PET-OMAD-S (machine-learned potential) run on MgWRh2 (P4/mmm) finished: lowest optical phonon at the zone centre (negative if imaginary) = 136.6 cm⁻¹
optB88-vdW run on InRhPtSc (#216) finished: density of states within about 0.2 eV of the Fermi level = 0.757 states/eV per atom, mean Fermi velocity = 4.507 10⁵ m/s
PBEsol run on Nb₅VN₆ (#155) (remark: without LO-TO splitting) finished: highest zone-center phonon = 642 cm-1
PBEsol run on scheelite-type HfSiO4 (I41/a) finished: volume = 10 Å³/atom [lab value: HfSiO4 (I41/amd): volume 10.73 Å³/atom (diffraction)]
r2SCAN run on Ru₃As₁₀P₂ (#2) finished: electron effective mass = 0.38 m_e
r2SCAN run on Al₂HfSi (#119) (remark: doubtful) finished: Drude plasma energy (along c) = 2.941 eV
WC run on SnBaSSe (#25) finished: formation energy = -1.4 eV/atom
PET-OMAD-S (machine-learned potential) run on ordered PbSnTe₀.₅S₀.₅Se (#6) finished: volume = 28 Å³/atom